Calculated properties

Calculations on BaTi2ZrO6 in P4/mmm with r²SCAN yield a volume of 11.9 Å³/atom.

With GGA-PBEsol, we obtain for MgCdZnSe3 in P63mc a hole mass (harmonic mean over directions) of 0.314 m_e and a median energy of the optical transitions of 5.140 eV.

Calculations on tetragonal Ga4C2SSe in I-4 (on the lattice of Al4C2SSe) with GGA-PBEsol yield an elastic Debye temperature of 448.4 K.

With r²SCAN, we obtain for monoclinic hafnium nickel silicide (Hf2NiSi2) in C2/m (-1.2% biaxial strain in the (001) plane) a volume of 15.2 Å³/atom.

Calculations on perovskite Ti3AlN (+1.2% uniaxial strain along [001]) with GGA-PBEsol (remark: doubtful) yield an energy relative to the unstrained cell of 0.036 meV/atom.

Calculations on C6H2Br2N2O in P212121 (at 3 GPa) with r2SCAN+D3(BJ) yield a calculated band gap of 1.84 eV.

Calculations on trigonal HgMg3S3Te in P3m1 with GGA-PBEsol yield a bulk modulus of 51 GPa.

Calculations on CdBi2S4 in R-3m with PET-MAD-S 1.6+D3(BJ) (machine-learned potential) yield a shear modulus (Hill average) of 23.22 GPa, a Young's modulus (Hill average) of 58.99 GPa, an elastic constant C11 of 93.71 GPa, an elastic constant C12 of 32.54 GPa, an elastic constant C13 of 24.68 GPa and an elastic constant C33 of 52.33 GPa.

With SCAN+rVV10, we obtain for C3BrN in P21/m a calculated band gap of 4.04 eV.

Calculations on IrPb2 in Fm-3m with PET-MAD-S 1.6 (machine-learned potential) yield a volume of 24.4 Å³/atom.

Calculations on 1T-MoS2 (at 1 GPa) with r2SCAN+D3(BJ) yield a change in volume of -2.035 %.

Calculations on orthorhombic strontium tin antimonide (Sr2SnSb2) in Cmc21 with GGA-PBEsol yield a volume of 33.4 Å³/atom.

With r2SCAN+SOC, we obtain for monoclinic copper bismuth telluride (CuBiTe) in C2/c (on the lattice of AuBiTe) a density of states within about 0.4 eV of the Fermi level of 0.181 states/eV per atom.

With r²SCAN, we obtain for tetragonal Pt5Au intermetallic in P4/mmm an energy of formation of 0.02 eV/atom.

Calculations on ZrCo4Al5 in P4/mmm with MACE-MPA-0 (machine-learned potential) yield a bulk modulus of 164 GPa.

With HSE, we obtain for tetragonal Mn2PtPdNi2 intermetallic in P4/mmm (at 4 GPa) a volume of 13.6 Å³/atom.

With HSE, we obtain for monoclinic ScAg3As2O8 in C2/m (+2.4% biaxial strain in the (100) plane, other dimensions held) a calculated band gap of 2.72 eV.

With rev-vdW-DF2, we obtain for monoclinic Sn4Zn4Te3Se5 in Cm a volume of 28.5 Å³/atom.

With PET-OMat-S (machine-learned potential), we obtain for orthorhombic cesium cobalt sulfide (CsCoS2) in Immm (-1.5% biaxial strain in the (100) plane) (remark: doubtful: it relaxed to a cell whose proportions differ from the given one's by over 8%) an energy relative to the unstrained cell of 1.724 meV/atom and a mean in-plane stress, positive in tension of -0.629 GPa.

Calculations on trigonal Y2Pt3PdZn2 intermetallic in P3m1 with r²SCAN yield a volume of 18.5 Å³/atom.

Calculations on Ge3Si4C3 in Cm (at 4 GPa) with r2SCAN+rVV10 (remark: doubtful: the k-mesh, or the interpolation on it, may be too coarse) yield a density of states within about 0.2 eV of the Fermi level of 0.085 states/eV per atom.

With GGA-PBEsol, we obtain for CoPt6Ni in P4/mmm a bulk modulus of 271 GPa.

Calculations on hexagonal calcium aluminum phosphide (CaAl2P2) in P63/mmc with r²SCAN yield a hole mass (harmonic mean over directions) of 0.249 m_e, a shear modulus (Hill average) of 52.30 GPa, a Young's modulus (Hill average) of 126.8 GPa, an elastic constant C11 of 151.6 GPa and an elastic constant C12 of 37.91 GPa.

Calculations on α-Zn2V2O7 in C2/c with PBEsol0 yield a calculated smallest direct gap of 5.079 eV.

With GGA-PBEsol, we obtain for tetragonal barium zirconium oxide (BaZrO3) in I4/mcm a volume of 14.6 Å³/atom. Measurements on BaZrO3 (Pm-3m) find a volume of 14.73 Å³/atom (diffraction).

With r²SCAN, we obtain for TaAgZn6 in P4/mmm a density of states within about 0.2 eV of the Fermi level of 0.340 states/eV per atom.

Calculations on CsRbV2N4 in F-43m (-1.2% biaxial strain in the (001) plane) with r²SCAN yield an energy relative to the unstrained cell of 2.277 meV/atom and a mean in-plane stress, positive in tension of -1.615 GPa.

With MACE-MPA-0 (machine-learned potential), we obtain for RuPtCuAl6 in P4mm an energy of formation of -0.43 eV/atom.

With MVS, we obtain for tetragonal FeCo2Ga3 intermetallic in P4/mmm a calculated band gap of 0.00 eV.

With sX-LDA, we obtain for trigonal H2Zn2O3 in P-3m1 a calculated smallest direct gap of 3.922 eV.

With r²SCAN, we obtain for orthorhombic MnFeCo2Ni4 intermetallic in Pmm2 a volume of 11.1 Å³/atom.

Calculations on rhombohedral B5N2PAs2 in R3m with r²SCAN yield a lattice constant a of 3.077 Å, a lattice constant c of 37.27 Å, a density of 4.285 g/cm³ and a mean distance to the nearest neighbour of 1.771 Å.